Crystal & Space group & Functional & Remark & Calculated band gap E_g [eV] & experiment \\
\hline
ordered MoS1.5Se0.5 & No. 8 & GFN1-xTB (tight binding) & doubtful: it relaxed to a cell whose proportions differ from the given one's by over 8% & 1.05 & MoS1.5Se0.5 (alloy, P63/mmc): optical gap = 1.79 eV (1 layer, photoluminescence) \\